Simulation summary

| Crystal | Space group | Case | Theory | Remark | Calculated minimum direct band gap [eV] | expt. |
|---|---|---|---|---|---|---|
| Cs2HgSn3Se8 | P2_12_12_1 | r2SCAN+rVV10 optimized structure | HSE06 | - | 1.88 | band gap = 1.96 eV (orthorhombic) |
| TaCl3 | C2/m | - | HSEsol | - | 1.33 | - |
| ordoñezite (ZnSb2O6) | - | - | HSEsol | - | 3.02 | band gap = 3.38 eV (tri-rutile, single crystal, optical absorption) |
| Ce3Ga3Ge2O10S3 | P-62c | - | revPBE | - | 0.11 | - |
| Ba2V2Te2O11 | P2_1/m | r²SCAN-relaxed geometry | HSE06 with spin-orbit coupling | - | 4.60 | - |
| Mg3Sb2 | P-3m1 | - | PBE | - | 1.01 | - |
| triclinic CuWO4 | P-1 | - | HSE06 | - | 3.67 | - |
| RbTbSe2 | R-3m | on the r2SCAN+rVV10 structure | TASK | 4f levels left out | 4.02 | - |
| KPb2Cl5 | P21/c | on the r2SCAN+rVV10 structure | an optimally tuned hybrid with spin-orbit coupling | it relaxed far from the starting structure | 5.18 | band gap = 4.79 eV (monoclinic) |
| BaSnS2 | P2_1/c | r2SCAN+rVV10 optimized structure | r2SCAN0 | - | 3.39 | band gap = 2.4 eV (monoclinic) |
| α-PbAlO(BO3) | - | - | B3LYP | - | 4.85 | - |
| rock-salt VO | Fm-3m | on the r2SCAN+U structure | G₀W₀@r2SCAN+U | - | 3.19 | - |
| cristobalite-type BPO4 | I-4 | - | r2SCAN0 | - | 11.04 | - |
| B1 NaF | - | - | HSE06 | - | 8.47 | band gap = 11.5 eV |
| RbPb2Br5 | I4/mcm | - | r2SCAN0 | - | 5.02 | optical gap = 3.42 eV (polarized optical absorption edge) |
| Na2ZnSn2S6 | Fdd2 | r2SCAN+rVV10 optimized structure | HISS | - | 3.32 | band gap = 2.71 eV (orthorhombic) |